Computed values

monoclinic FeMoO₄F (space group C2/c, #15) by r2SCAN+U -> volume 14 Å³ per atom
LaCu6 (space group P21/c) by r2SCAN -> volume 15 Å³ per atom [measured: volume 15.26 Å³/atom (diffraction)]
monoclinic Na₂Tl₂PtO₆ (space group C2/m, #12) by r2SCAN -> volume 14 Å³ per atom
monoclinic Li₂Fe(AsO₄)(CO₃) (space group P2₁/m, #11) by r2SCAN+U -> volume 12 Å³ per atom